Computed values

At the DFT-HSE06 level, SnSi2Se6 (C2/c) shows a calculated electronic band gap of 2.17 eV.

According to r2SCAN+D3(BJ)+SOC, a (110) slab of copper bismuth selenide (Cu₃BiSe₄) (Pmn2₁, orthorhombic) (10.4 Å thick film) has a DOS within ~0.2 eV of EF of 0.678 states/eV per atom.

At the DFT-HSE06 level, InSn₅Ge₆Si₄ (P1, triclinic) (middle impurity pair) shows a calculated HOMO-LUMO energy gap ΔEHL of 0.000 eV.

According to DFT-PBEsol, a (10-10) slab of Sr-Zn-Ga compound Sr₂Zn₆Ga₃ (slab thickness of about 13 Å, indexed in the ordered cell, Ga atoms nearest the surface replaced with In) has a work function of 3.49 eV.

At the DFT-PBEsol level, Hf₄NbC₂N₃(010) surface (Cm, monoclinic) (9.0 Å thick film) shows a surface energy of 1.76 J m-2.

At the r2SCAN+rVV10 level, nickel chromium germanide (Ni₁₂CrGe₅) (P-62m, hexagonal) (far configuration) shows a DOS within ~0.4 eV of EF of 0.653 states/eV per atom, a spin polarization near EF of 12.72 %, a net magnetic moment of the simulation cell (spin only) of 8.21 Bohr magnetons, a maximum spin magnetic moment on a single atom of 2.996 Bohr magnetons and a pairwise interaction energy ΔE_int (positive = repulsive) of 0.118 eV.

At the vdW-DF2 level, the Ru-Ni-Co compound Ru₅Ni₆Co (Immm, orthorhombic) (remark: doubtful: it includes the strain energy of another functional's geometry) shows an enthalpy of formation of 0.20 eV atom⁻¹.

At the DFT-PBEsol level, Cd₅HgS₅Se (Pm, monoclinic) shows a V/N of 25.5 Å³/atom.

According to DFT-HSE06, a neutral Si interstitial in strontium zinc aluminum silicide (Sr₂Zn₃Al₄Si) (P-4m2, tetragonal) (vs. pure elements, 30 atoms/cell) (remark: doubtful: it includes the strain energy of another functional's geometry) has a formation enthalpy of 2.96 eV.

At the r2SCAN+D3(BJ) level, a (001) slab of foordite (SnNb₂O₆) (8.3 Å thick film) (remark: doubtful: it includes the strain energy of another functional's geometry) shows a surface energy of 0.97 J m-2.

According to DFT (LDA), an Al substitutional on Ag in silver gallium telluride (AgGaTe₂) (I-42d, tetragonal) (1 in every 8 substituted) has a calculated HOMO-LUMO energy gap ΔEHL of 0.000 eV.

According to DFT-HSE06, a Zn substitutional on Co (site 5 of 5) in Co-Ag compound Co₅Ag₃ (P3m1, trigonal) (20% Zn doping) (remark: doubtful: the cells may be in different spin or electronic states, so their differences needn't come from the stated change) has a DOS within ~0.4 eV of EF of 0.264 states/eV per atom, a spin polarization near EF of -12.40 %, a net magnetic moment of the simulation cell (spin only) of 8.509 Bohr magnetons and a maximum spin magnetic moment on a single atom of 2.309 Bohr magnetons.

According to DFT-r2SCAN, Cs2NaLi2Br5 (C2/m) has a V/N of 32.5 Å³/atom.

At the DFT (LDA) level, a (001) slab of Y-Au compound YAu₂ (I4/mmm, tetragonal) (8.9 Å thick film) shows a DOS within ~0.2 eV of EF of 0.785 states/eV per atom.

At the DFT-HSE06 level, a neutral F vacancy (site 3 of 3) in PdGaF6 (P-1) (32-atom cell) shows a DOS within ~0.4 eV of EF of 0.281 states/eV per atom.

At the DFT-r2SCAN level, an In substitutional on Zn in magnesium zinc oxide (Mg₂ZnO₃) (P4₂/mmc, tetragonal) (1 in every 4 substituted) shows a lattice parameter a of 5.618 Å, a unit-cell edge length c of 5.675 Å, an average bond length at the dopant site (4 nearest neighbors) of 2.106 Å and a change in cell volume per atom of 3.251 %.

According to MACE-MPA-0 (machine-learned potential), Ti3Nb2W2N7 (P3m1) has a bulk elastic modulus of 355 GPa.

According to MACE-MPA-0 (machine-learned potential), the Fe-Co-Ni compound FeCo₅Ni₂ (I4/mmm, tetragonal) has a bulk elastic modulus of 185 GPa.

According to r2SCAN+rVV10, a Cl substitutional on O (next to 1 Ge) in CaTiGeO₅ (C2/c, monoclinic) (1 in every 20 substituted) has a calculated max. energy gap near EF of 2.991 eV and a calculated HOMO-LUMO energy gap ΔEHL of 0.083 eV.

At the DFT-r2SCAN level, a (10-10) slab of lead selenide (PbSe) (P6₃/mmc, hexagonal) (3.6 Å thick film) shows an average nearest-neighbor distance ⟨dNN⟩ of 2.956 Å, a height difference between the highest and lowest nuclei in the film of 1.551 Å and a minimum nearest-neighbour distance of 2.956 Å.

According to DFT-r2SCAN, magnesium zinc vanadium oxide (Mg₂ZnV₂O₈) (C2/m, monoclinic) (remark: doubtful) has an effective mass of electrons of 4.34 m₀.

According to r2SCAN+SOC, Sc2SiSe (Cmcm) has an enthalpy of formation of -1.39 eV atom⁻¹.

At the DFT-r2SCAN level, Al substituting for Zn in Sc2TiZnN (P2/m) (1 in 6) shows a lattice parameter a of 4.134 Å, a lattice parameter b of 4.361 Å, a unit-cell edge length c of 4.363 Å, an average bond length at the dopant site (12 nearest neighbors) of 3.029 Å and a change in cell volume per atom of 0.212 %.

According to DFT-PBEsol, HfZrSi₂Se₈ (I-4, tetragonal) has a DOS within ~0.4 eV of EF of 0.186 states/eV per atom and an enthalpy of mixing ΔH_mix from the I41/a end members ZrSiSe₄ and HfSiSe₄ of 0.173 meV per atom.

According to DFT-HSE06, Co substituting for Cu in IrCuAl6 (P4/mmm) (1 in 4) has a ΔE_sub of -0.17 eV.

At the PET-MAD-S 1.6 (machine-learned potential) level, K₂AsPH₂ (P1, triclinic) (remark: doubtful: the cell and its end members may not have kept one structure) shows an enthalpy of mixing ΔH_mix from the P1 end members KPH and KAsH of 9.467 meV per atom.

At the HSEsol level, a Sb substitutional on Te in Ra₂TeF₂ (I4/mmm, tetragonal) (1 in every 5 substituted) shows a net magnetic moment of the simulation cell (spin only) of 1 Bohr magnetons and a maximum spin magnetic moment on a single atom of 0.594 Bohr magnetons.

At the DFT-HSE06 level, an In substitutional on Al in Ca-Au-Al compound CaAuAl (P4/nmm, tetragonal) (1 in every 8 substituted) shows a DOS within ~0.4 eV of EF of 0.368 states/eV per atom.

According to DFT-HSE06, CdHg₃S₂Se₂ (Amm2, orthorhombic) has an enthalpy of formation of -0.38 eV atom⁻¹.

According to DFT-HSE06, an Au substitutional on Zn (site 2 of 2) in wurtzite-derived Zn₃WN₄ (1 in every 12 substituted) has a calculated max. energy gap near EF of 2.204 eV, a calculated HOMO-LUMO energy gap ΔEHL of 0.871 eV, a net magnetic moment of the simulation cell (spin only) of 1 Bohr magnetons and a maximum spin magnetic moment on a single atom of 0.300 Bohr magnetons. Experiment gives undoped Zn3WN4 (Pmn21) a band gap of 4.0 eV (powder, diffuse reflectance).

According to r2SCAN+rVV10, Sn₄Te₃S (Cmc2₁, orthorhombic) has an effective mass of electrons of 0.19 m₀.

According to rMS-RPBEl, the (110) surface of CdZnS2 (I-42d) (7.9 Å film) has a CBM depth below vacuum of 3.59 eV.